MgNb2O6 in Amm2, orthorhombic (constrained to the MgV2O6 lattice) was studied in DFT-HSE06, where its calculated energy band gap equals 4.79 eV. In the lab, unstrained MgNb2O6 (Pbcn) shows an optical gap of 4.2 eV (single crystal, 15 K, optical absorption edge).
Within DFT (LDA), Tl7InS4 in P3m1, trigonal (remark: doubtful: the gap is so narrow that the bands may be inverted) is found to have a hole effective mass mh* harmonically averaged over directions of 0.443 mₑ.
CaCdZnTe2Se in C2, monoclinic was studied in AK13, where its mean electronic dielectric constant ε∞ equals 5.191 and its static refractive index n(0) averaged over directions equals 2.278.
CoIr3Sb4Se4 in R3, rhombohedral was studied in r²SCAN+rVV10, where its calculated minimum direct band gap equals 1.397 eV.